MnGa2SbO8 in Cmmm; r²SCAN; volume 10.2 Å³/atom
hcp Ni in P63/mmc, +0.75% shear strain between [0001] and [1-100]; SevenNet-l3i5 (machine-learned potential); energy relative to the unstrained cell 0.127 meV/atom; shear stress 0.496 GPa
ordered Mg0.5Cd0.25Zn0.25Te in Cm, no. 8, uniaxial strain ∥ [001]: -1.5%; GW (G0W0@PBEsol); calculated band gap 2.27 eV
ZrTi2Se6 in P-31m, on the lattice of ZrSn2Se6; HSE06+D3(BJ); calculated band gap 0.90 eV
Cu2InRhSc4 in R-3m, no. 166; r²SCAN; density of states within about 0.2 eV of the Fermi level 0.605 states/eV per atom
CoFe4Ni3 in P4/mmm, no. 123; PBEsol+DMFT; largest lasting moment of a d shell in the paramagnet 2.068 μB; largest instantaneous moment of a d shell 2.494 μB
C6H4BrN3 in Fdd2, no. 43; rVV10; hole mass (harmonic mean over directions) 2.939 m_e
SiTi3 in Pmmn, no. 59; vdW-DF2; volume 16.2 Å³/atom
Mn2Ti in Fd-3m, no. 227, up-up-down-down spin configuration; GGA-PBEsol (remark: doubtful); density of states within about 0.2 eV of the Fermi level 1.613 states/eV per atom
1T-Se2Sn; HSE; calculated band gap 1.28 eV [experiment: band gap = 1.23 eV (piezoreflectance and absorption)]
Ni6Au2SnPb11 in Pm; MACE-MPA-0 (machine-learned potential); formation energy 0.04 eV/atom
SSn, free-standing 2D crystal; HSE06@PBE; electron affinity 2.87 eV
GaAl6BN8 in P3m1; HSE; electron effective mass 0.33 m_e
Pd8Ta in I4/mmm, no. 139; HSE; volume 15.0 Å³/atom
CoNi5S8 in F-43m, no. 216, uniaxial strain ∥ [110]: +1.6%; WC; density of states within about 0.4 eV of the Fermi level 0.598 states/eV per atom
HgInPdPt in Pmmm, no. 47; PET-OMAD-S (machine-learned potential); bulk modulus 147 GPa
CaGeO5Ti in C2/c, no. 15; GGA-PBEsol; formation energy -2.72 eV/atom
CuGaMg4 in I422, no. 97, (110) in-plane biaxial strain of +2.4%, no out-of-plane cell relaxation; GGA-PBEsol; calculated band gap 0.00 eV
AgCd2AlS4 in I-42m; HSE; calculated band gap 2.50 eV
AgCuNi7Sn3 in Imm2, no. 44; r²SCAN; lattice constant a 4.192 Å; lattice constant b 4.196 Å; lattice constant c 18.21 Å; density 9.727 g/cm³; mean distance to the nearest neighbour 2.546 Å
Mo3Se4Te2 in P3m1; r²SCAN (remark: doubtful: it includes the strain energy of another functional's geometry); formation energy -0.56 eV/atom
In4Al3P5As2 in R3m, at 6 GPa; CHGNet 0.3.0 (machine-learned potential); volume 22.4 Å³/atom
MnO6SeSr in P312, no. 149, in the SrMnSO6 lattice; GGA-PBEsol; mean distance to the nearest neighbour 1.868 Å; mean distance from the Se site to its 6 nearest neighbours 1.792 Å
Pb7S6Te in R-3m, no. 166; MS-PBEl (remark: doubtful: it includes the strain energy of another functional's geometry); formation energy -0.43 eV/atom
Al3As3BN in Cm, no. 8; GGA-PBEsol; volume 17.2 Å³/atom
Al4AsN2Sb in Pmm2, no. 25; sX-LDA; calculated band gap 0.00 eV
LaHfSbO6 in P312; SevenNet-0 (machine-learned potential); elastic constant C44 50.66 GPa; Poisson's ratio (Hill average) 0.322; longitudinal speed of sound in a polycrystal 5.361 km/s; transverse speed of sound in a polycrystal 2.745 km/s; elastic Debye temperature 374.1 K
Hf2InSi2 in Immm; RPA@r2SCAN; formation energy -0.33 eV/atom
urea (CH4N2O), under an applied pressure of 3 GPa; HISS; electron effective mass 0.79 m_e
Mo2NiSi2 in C2/m, no. 12; OFR2; density of states within about 0.2 eV of the Fermi level 0.474 states/eV per atom
MgPbSe2 in P4/mmm, no. 123; PET-OMat-S (machine-learned potential); shear modulus (Hill average) 29.64 GPa; Young's modulus (Hill average) 75.09 GPa; elastic constant C11 90.30 GPa; elastic constant C12 50.87 GPa; elastic constant C13 19.55 GPa; elastic constant C33 122.3 GPa
Bi2SbSe4 in Imma, no. 74; HSE; formation energy -0.23 eV/atom